Computed values

Calculations on SnO₂ in P4₂/nmc with r²SCAN yield a volume of 11.3 Å³ per atom. As measured, SnO2 (P42/mnm) has a volume of 11.92 Å³/atom (diffraction).

Calculations on HfZrSi₂O₈ in I4̄m2 (under biaxial strain of -1.5% in the (001) plane) with optB88-vdW yield a computed band gap of 4.77 eV.

Calculations on ordered Ga₀.₅Al₀.₅N in R3̄m (at 12 GPa) with PBEsol yield a lattice constant a of 2.883 Å, a lattice constant c of 14.12 Å, a density of 6.113 g/cm³, a mean distance to the nearest neighbour of 2.025 Å and a mean distance from the Ga site to its 6 nearest neighbours of 2.067 Å.

Calculations on Hf₉WCr₃As in P6₃/mmc with PBE yield a computed gap between filled and empty bands at the mesh's k-points, which can be wider than the band gap (0 if under 0.1 eV) of 0.00 eV.

With LDA, we obtain for Si₂GeN₄ in P2₁/m (+2% [100] uniaxial strain) a longest distance from Ge to its first shell of neighbours of 1.851 Å and a mean transverse strain of -0.560 %.

Calculations on CrNbF6 in I4/mmm (+1.5% biaxial strain in the (001) plane) with r²SCAN yield a lattice constant a of 5.738 Å, a lattice constant c of 8.497 Å, a density of 3.073 g/cm³, a mean distance to the nearest neighbour of 1.976 Å, a shortest distance from Nb to its first shell of neighbours of 1.912 Å and a longest distance from Nb to its first shell of neighbours of 2.042 Å. Measurements on unstrained CrNbF6 (I4/mmm) find a = 5.54, c = 8.453 Å (powder diffraction).

Calculations on MgCu₂ in Fd3̄m with PBE yield a density of states within about 0.2 eV of the Fermi level of 0.410 states/eV per atom.

With PET-OMat-S (machine-learned potential), we obtain for CoNiAl₃ in R3m an elastic constant C44 of 64.44 GPa, a Poisson's ratio (Hill average) of 0.295, a longitudinal speed of sound in a polycrystal of 6.055 km/s, a transverse speed of sound in a polycrystal of 3.264 km/s and an elastic Debye temperature of 454.4 K.

Calculations on ordered Ta₀.₂₅Nb₀.₇₅S₂ in P2/m (under biaxial strain of -1% in the (001) plane) with GFN1-xTB (tight binding) yield a density of states within about 0.4 eV of the Fermi level of 0.860 states/eV per atom.

With PW91, we obtain for ordered In₀.₅Al₀.₅P in R3m (using the GaAlP₂ cell parameters) a computed band gap of 1.11 eV. Experimentally, In0.5Al0.5P (alloy, F-43m) has a smallest direct gap of 2.61 eV (film, 6e+17 carriers per cm³, p-type cladding layer in laser structure, photoreflectance).

With GW (G0W0 from PBE), we obtain for 3C-SiC in F-43m a computed band gap of 2.15 eV. In experiments on SiC (F-43m), the band gap is 2.2 eV (3C, bulk).

With PBE+D3(BJ), we obtain for CuCl₂ in Fm3̄m a volume of 18.7 Å³ per atom. Measurements on CuCl2 (C2/m) find a volume of 21.92 Å³/atom (diffraction).

Calculations on Cd₃SSe₂ in P3̄m1 with PBEsol yield an elastic constant C44 of 37.56 GPa, a Poisson's ratio (Hill average) of 0.313, a longitudinal speed of sound in a polycrystal of 4.174 km/s, a transverse speed of sound in a polycrystal of 2.178 km/s and an elastic Debye temperature of 260.8 K.

Calculations on rutile GeO2 in P42/mnm (+2% biaxial strain in the (100) plane) with GW (G0W0 from PBE) yield a computed band gap of 2.57 eV. In experiments on unstrained GeO2 (rutile, P42/mnm), the band gap is 4.68 eV.

With PET-MAD-S 1.6 (machine-learned potential), we obtain for NaLaHf₂O₆ in Fm3̄m (at 12 GPa) a volume of 12.8 Å³ per atom.

Calculations on Hg2STe in P-4m2 (on the lattice of Cd2STe) with HSE06 yield a computed band gap of 0.00 eV.

Calculations on a 2D slab of BiSb₃S₆ with PBE yield a computed smallest direct gap of 1.341 eV.

With PBE, we obtain for Ti₃Pt₃GeSi₂ in P6̄ (shear strain of +1.12% between the [11̄00] and [0001] directions) a mean distance to the nearest neighbour of 2.517 Å, a shortest distance from Ge to its first shell of neighbours of 2.506 Å and a longest distance from Ge to its first shell of neighbours of 2.753 Å.

Calculations on SrPbTiSnO₆ in R3m (-1.5% [0001] uniaxial strain) with PBE yield an energy relative to the unstrained cell of 1.812 meV/atom and a uniaxial stress, positive in tension of -2.618 GPa.

Calculations on RbH in Fm3̄m (using the KH cell parameters) with AM05 yield a mean electron effective mass of 0.44 electron masses.

Calculations on InAl₅N₆ in P3m1 with PBEsol yield a mean electron effective mass of 0.36 electron masses.

Calculations on RbAu in Pm3̄m (under biaxial strain of -4.5% in the (001) plane, other dimensions fixed) with PBE yield an energy relative to the unstrained cell of 15.25 meV/atom and a mean in-plane stress, positive in tension of -1.569 GPa.

Calculations on Cd₅ZnS₅Se in P2 with HSE06 yield a computed smallest direct gap of 2.176 eV.

With MACE-MPA-0 (machine-learned potential), we obtain for C-type Lu₂Si₂O₇ (under biaxial strain of -1% in the (010) plane) an energy relative to the unstrained cell of 2.065 meV/atom and a mean in-plane stress, positive in tension of -2.615 GPa.

Calculations on Na₂Zn₂O₃ in P4₃2₁2 (under biaxial strain of +2% in the (100) plane) with r²SCAN yield a volume of 12.9 Å³ per atom. Experiment gives unstrained Na2Zn2O3 (P21/c) a volume of 12.91 Å³/atom (diffraction).

With PBEsol, we obtain for NaAlTe₂ in P3m1 a density of 3.693 g/cm³, a mean distance to the nearest neighbour of 2.651 Å, a lattice constant a of 4.388 Å, a lattice constant c of 8.230 Å and a mean distance from the Na site to its 4 nearest neighbours of 2.983 Å.

With PBE+D3(BJ), we obtain for InAgF₂Cl₂ in P4mm (at 3 GPa) a change in volume of -8.558 %.

Calculations on SnNb2S6 in P-3m1 (on the lattice of SnPt2S6) with PBE+D3(BJ) (remark: without LO-TO splitting) yield a highest zone-center phonon frequency of 361 cm⁻¹.

With bond-order (force field), we obtain for ordered Cd₀.₅Zn₀.₅Te in I4̄2d an elastic Debye temperature of 197.9 K.

Calculations on Sc₂In₂AlN₅ in R3m with MACE-MPA-0 (machine-learned potential) yield a lowest optical phonon at the zone centre (negative if imaginary) of 74.05 cm⁻¹.

Calculations on InTe in Pnnm with MACE-MPA-0 (machine-learned potential) (remark: doubtful: it relaxed to a cell whose proportions differ from the given one's by over 8%; without LO-TO splitting) yield a highest zone-center phonon frequency of 178 cm⁻¹.

With SevenNet-l3i5 (machine-learned potential), we obtain for In₂GaPAs₂ in Cm (under biaxial strain of +2% in the (001) plane) a volume of 27.2 Å³ per atom.